compound, space group, method, bulk elastic modulus [GPa], measured
Sc2 Si4 Ti3, Pnma, DFT (r2SCAN), 124, -
Ga1 Sc2 Te1, Cmcm, r2SCAN+rVV10, 72, -
Cu1 Mn2 Pd6, Immm, DFT (r2SCAN), 159, -
Cr1 Fe1 Mg1 O4, P4_122, r2SCAN+U, 192, -
Bi1 O2 Rb1, C2/c, r2SCAN+rVV10, 32, -
As1 Ge1 Ni5, P4/mmm, DFT (r2SCAN), 192, -
Y2ScS3, P-3m1, DFT (PBEsol), 105, -
lithium cobalt orthosilicate (Li2CoSiO4), Pmn2_1, r2SCAN+U, 101, -
Ca2 Pt2 Si1, Fdd2, DFT (r2SCAN), 85, -
Mo3 Na2 O16 Te3, C2, r2SCAN+rVV10, 44, -
Mg1 O7 V3, Pnma, r2SCAN+U, 80, -
Na2 O11 Sb4, R-3c, DFT (r2SCAN), 164, -
As1 Sb3 Te6, P2_1/m, DFT (r2SCAN), 16, -
Ag7 Al3, C2/m, DFT (r2SCAN), 110, -
Ni3 Zn1, P6_3/mmc, DFT (r2SCAN), 191, -
B2 ScAg, Pm-3m, DFT (PBEsol), 93, -
barium fluoride phosphate (Ba5(PO4)3F), P6_3/m, r2SCAN+rVV10, 75, -
Se4 Ta1 Zr1, P2/m, DFT (r2SCAN), 28, -
Mn2 Se4 Zn1, Fd-3m, DFT (r2SCAN), 68, -
N4 Ta1 Zr3, Pm-3m, DFT (r2SCAN), 284, -
scheelite scandium orthovanadate, -, DFT (r2SCAN), 174, "ScVO4 (zircon, I41/amd): bulk modulus = 178 GPa (300 K, high-pressure powder XRD)"
In5As3Se3, Pmm2, DFT (r2SCAN), 36, -
zinc rhodate spinel, -, r2SCAN+rVV10, 207, -
HfZrP, Pnma, DFT (r2SCAN), 136, -
Ni25Si9, P-3, DFT-LDA, 246, -
beta-beryllia, -, DFT (r2SCAN), 213, "BeO (wurtzite, P63mc): bulk modulus = 222.83 GPa (298 K, isothermal, Hill average from single-crystal constants, ultrasonic pulse)"
In18 Mo2 O36 Ti1, P1, DFT (r2SCAN), 154, -
Fe3 Ga2 Mn4, P-1, DFT (r2SCAN), 104, -
Au1 O2 Pd1, C2/m, DFT (r2SCAN), 125, -
Bi6WO12, R-3, DFT (r2SCAN), 67, -
Ge1 Hf1 Ti2, Cmcm, DFT (r2SCAN), 130, -
orthorhombic lithium gallium sulfide, -, DFT (r2SCAN), 47, -